Calculated properties

compound	space group	system	lab value	method	remark	result
EuHCl	P4/nmm	-0.5% [110] uniaxial strain	-	r²SCAN	-	largest spin moment on one atom 6.802 μB; energy relative to the unstrained cell 0.110 meV/atom; uniaxial stress, positive in tension -0.380 GPa
Sr2CoO3Cl	P4/nmm	collinear AFM, moments changing sign from one (100) plane to the next	Sr2CoO3Cl (P4/nmm): ordered moment = 2.82 μB (for Co, at 3 K, by neutron diffraction, on a powder)	HSE06	-	largest spin moment on one atom 3.133 μB
CrRhF6	P-31c	-	-	HSE06	-	largest spin moment on one atom 2.859 μB
LiFeSn2O6	R3	two-up, one-down spin sequence	-	PBEsol+U	-	largest spin moment on one atom 4.353 μB; energy relative to the parallel start -0.737 meV per Fe atom
K2MnCl4Br2	I4/mmm	-1.2% [001] uniaxial strain	-	PBEsol	-	largest spin moment on one atom 2.877 μB; magnetocrystalline anisotropy (positive for an easy axis) -0.048 meV/atom; magnetocrystalline anisotropy per volume (positive for an easy axis) -0.296 MJ/m³; orbital moment of the most magnetic element -0.005 μB; energy relative to the unstrained cell 0.178 meV/atom; uniaxial stress, positive in tension -0.157 GPa
CoCrS2Br2	-	ultrathin sheet, uniaxial ε = -2% along the shortest lattice translation	-	HSE06	-	largest spin moment on one atom 2.782 μB
beta-oxygen (O)	-	at 1 GPa	-	TASK	-	largest spin moment on one atom 0.670 μB
LiRuPb2O6	R3	-	-	r²SCAN	doubtful: two programs disagree under PBEsol	largest spin moment on one atom 1.422 μB